Q: What does GGA-PBEsol give for Cd3HgS3Te (R3m) (remark: without LO-TO splitting)?
A: The highest zone-center phonon is 264 cm⁻¹.

Task: estimate the HSE result for Li2RaGeSe4 (I-42m) (+1.6% biaxial strain in the (001) plane, other dimensions held) (remark: without LO-TO splitting).
Answer: highest zone-center phonon 283 cm⁻¹

Task: estimate the GGA-PBEsol result for Mo1 Nb5 (Cmmm, #65) (uniaxial [010] strain of -2.4%) (remark: without LO-TO splitting).
Answer: highest zone-center phonon 239 cm⁻¹

Task: estimate the r²SCAN result for ordered Cd0.8Hg0.2O (I4/m, #87) (remark: without LO-TO splitting).
Answer: highest zone-center phonon 386 cm⁻¹

Task: estimate the GGA-PBEsol result for B6 Mg1 Nb2 (P6/mmm, #191) (remark: without LO-TO splitting).
Answer: highest zone-center phonon 872 cm⁻¹

Q: What does MACE-MPA-0 (machine-learned potential) give for Co1 Ge1 Zr1 (P4/nmm, #129) (remark: without LO-TO splitting)?
A: The highest zone-center phonon is 276 cm⁻¹.

Task: estimate the PET-OMAD-S (machine-learned potential) result for laurite (RuS2) (at a pressure of 9 GPa) (remark: without LO-TO splitting).
Answer: highest zone-center phonon 452 cm⁻¹

Q: What does HSE give for Co3 Fe2 Sn1 (P-3m1, #164) (remark: without LO-TO splitting)?
A: The highest zone-center phonon is 282 cm⁻¹.

Q: What does GGA-PBEsol give for RbLiPtF6 (P312) (remark: without LO-TO splitting)?
A: The highest zone-center phonon is 582 cm⁻¹.

Q: What does r²SCAN give for Ni1 Si2 Ti1 (P4/nmm, #129) (remark: without LO-TO splitting)?
A: The highest zone-center phonon is 392 cm⁻¹.

Task: estimate the r²SCAN result for ZnIn2SnN4 (I-42m) (remark: without LO-TO splitting).
Answer: highest zone-center phonon 628 cm⁻¹

Task: estimate the r²SCAN result for Ga3 Ge1 Rh4 (P4/mmm, #123) (remark: without LO-TO splitting).
Answer: highest zone-center phonon 237 cm⁻¹

Task: estimate the r²SCAN result for Sn1 Zr5 (Cmmm, #65) (remark: without LO-TO splitting).
Answer: highest zone-center phonon 200 cm⁻¹

Q: What does HSE06+D3(BJ) give for Nb1 S2 Se2 Sn1 (P-6m2, #187) (at a pressure of 1 GPa) (remark: without LO-TO splitting)?
A: The highest zone-center phonon is 385 cm⁻¹.

Task: estimate the PET-OMAD-S (machine-learned potential) result for Ba2 Cu3 O6 Sr1 (C2/m, #12) (under biaxial strain of +1.6% in the (100) plane) (remark: without LO-TO splitting).
Answer: highest zone-center phonon 420 cm⁻¹

Q: What does GGA-PBEsol give for Mo1 N3 Ti2 Zr6 (C2/m, #12) (uniaxial [010] strain of -3%) (remark: without LO-TO splitting)?
A: The highest zone-center phonon is 682 cm⁻¹.

Q: What does GGA-PBEsol give for Pt1 Rh2 Sc1 (P4/mmm, #123) (remark: without LO-TO splitting)?
A: The highest zone-center phonon is 246 cm⁻¹.

Task: estimate the BEEF-vdW result for Sb2 Sn1 Te4 (R-3m, #166) (remark: without LO-TO splitting).
Answer: highest zone-center phonon 156 cm⁻¹
As measured, Sb2 Sn1 Te4 (R-3m) has a highest zone-centre phonon of 160.9 cm⁻¹ (Raman scattering).

Q: What does MACE-MPA-0 (machine-learned potential) give for SrCd2Sn2 (I4/mmm) (remark: without LO-TO splitting)?
A: The highest zone-center phonon is 143 cm⁻¹.

Q: What does GGA-PBEsol give for Ag1 Cu2 Ta1 (P4/mmm, #123) (remark: without LO-TO splitting)?
A: The highest zone-center phonon is 222 cm⁻¹.

Task: estimate the GGA-PBEsol result for Al1 Ca3 O1 (Pm-3m, #221) (uniaxial [110] strain of -0.5%) (remark: doubtful: the k-mesh, or the interpolation on it, may be too coarse; without LO-TO splitting).
Answer: highest zone-center phonon 284 cm⁻¹

Q: What does vdW-DF-C09 give for Ag2 Ca1 Se2 (P-3m1, #164) (remark: without LO-TO splitting)?
A: The highest zone-center phonon is 200 cm⁻¹.

Task: estimate the MACE-MPA-0 (machine-learned potential) result for Au1 La1 Y1 Zn1 (P4mm, #99) (remark: without LO-TO splitting).
Answer: highest zone-center phonon 120 cm⁻¹

Task: estimate the PET-OMAD-S+D3(BJ) (machine-learned potential) result for As1 Ga4 In2 N1 P4 (P1, #1) (+1% biaxial (100) strain at constant perpendicular cell length) (remark: without LO-TO splitting).
Answer: highest zone-center phonon 529 cm⁻¹

Q: What does GGA-PBEsol give for Al4 Ir1 Rh2 (Cmmm, #65) (remark: without LO-TO splitting)?
A: The highest zone-center phonon is 377 cm⁻¹.

Q: What does PET-MAD-S 1.6 (machine-learned potential) give for Co2 Mg6 Ni3 Rh1 (Immm, #71) (remark: without LO-TO splitting)?
A: The highest zone-center phonon is 344 cm⁻¹.

Q: What does PET-OMAD-S (machine-learned potential) give for Cu1 Ga2 Pd4 Y1 (P4/mmm, #123) (remark: without LO-TO splitting)?
A: The highest zone-center phonon is 208 cm⁻¹.

Q: What does PET-MAD-S 1.6 (machine-learned potential) give for Ag1 La1 Te1 (P4/nmm, #129) (uniaxial [100] strain of -1.5%) (remark: without LO-TO splitting)?
A: The highest zone-center phonon is 137 cm⁻¹.

Task: estimate the MEAM (force field) result for Pt2Mo-type VNi2 (Immm) (-1.6% biaxial strain in the (010) plane) (remark: doubtful: it relaxed to a cell whose proportions differ from the given one's by over 8%; without LO-TO splitting).
Answer: highest zone-center phonon 441 cm⁻¹

Task: estimate the LDA result for AlB2-type VB2 (P6/mmm, #191) (remark: without LO-TO splitting).
Answer: highest zone-center phonon 955 cm⁻¹

Q: What does GGA-PBEsol give for Al1 Li1 O2 (Pna2_1, #33) (remark: without LO-TO splitting)?
A: The highest zone-center phonon is 802 cm⁻¹.

Q: What does r²SCAN give for Ba2CdCu (R3m) (on the lattice of Ba2AgCu) (remark: without LO-TO splitting)?
A: The highest zone-center phonon is 149 cm⁻¹.